Calculated properties

crystal  symmetry  system  lab value  method  cell volume per atom [Å^3/atom]
NaTlTe2  R-3m  -  -  PBEsol+D3  29.2
monoclinic NiFe5  P2/m, monoclinic  -  -  r²SCAN  11.8
tetragonal SrAgSi3  I4mm, tetragonal  +2.4% (110) biaxial strain  -  r2SCAN+D3(BJ)  19.8
tetragonal SrRu2GaAs  I4mm, tetragonal  -  -  PET-OMat-S (machine-learned potential)  19.8
rhombohedral GaBP2  R3m, rhombohedral  +1% (10-10) biaxial strain  -  DFT-LDA  15.6
monoclinic Nb6C3N2  C2/m, monoclinic  -  -  vdW-DF2  12.7
rhombohedral SrThBr6  R-3, rhombohedral  -  -  SG4  38.3
In2SnS  I-42d  -  -  mBEEF  31.4
tetragonal Ag2PS4  I-42m, tetragonal  -  -  r²SCAN  23.6
orthorhombic ordered Sc2In0.5Ga0.5  Amm2, orthorhombic  -  -  GGA-PBEsol  21.1
AlB2P2Sb  P3m1  -  -  GGA-PBEsol  16.6
tetragonal Cd4BiTeSBr  I-4m2, tetragonal  -  -  rev-vdW-DF2  27.0
rhombohedral Cd6ZnTe7  R3m, rhombohedral  -  -  GGA-PBEsol  33.3
tetragonal VCo3Ga2  P4/mmm, tetragonal  -  -  HSE  11.4
hexagonal HfIrGe  P-6m2, hexagonal  -  -  rSCAN  16.4
orthorhombic In3ScAl2Sb6  Pmm2, orthorhombic  -  -  SevenNet-0 (machine-learned potential)  34.3
tetragonal MgYZn2In  I-4m2, tetragonal  -  -  DFT-LDA  19.6
CsRbO2Cl  Cm  -  -  HSEsol+SOC  28.5
hexagonal LuPtP  P-6m2, hexagonal  -  -  r2SCAN+SOC  18.1
orthorhombic Cs3TaS2Se2  Fmm2, orthorhombic  -1% (001) biaxial strain  -  GGA-PBEsol  37.0
tetragonal LaRuCoB2  I-4m2, tetragonal  -  -  HSE  14.5
tetragonal NiGaAs  P4/nmm, tetragonal  -  -  HSE  15.0
tetragonal ordered Sr0.25Ca0.75S  P4/mmm, tetragonal  -  -  PET-OMAD-S (machine-learned potential)  23.5
β-CuAlO2  -  -  CuAlO2 (R-3m): volume 10.04 Å³/atom (diffraction)  PBEsol+D3(BJ)  10.6